At the DFT-PBEsol level, BaGe2As2 (P42mc) shows a mean atomic volume of 26.4 Å3/atom. Measurements on BaGe2As2 (P42mc) find a volume of 26.26 Å³/atom (diffraction).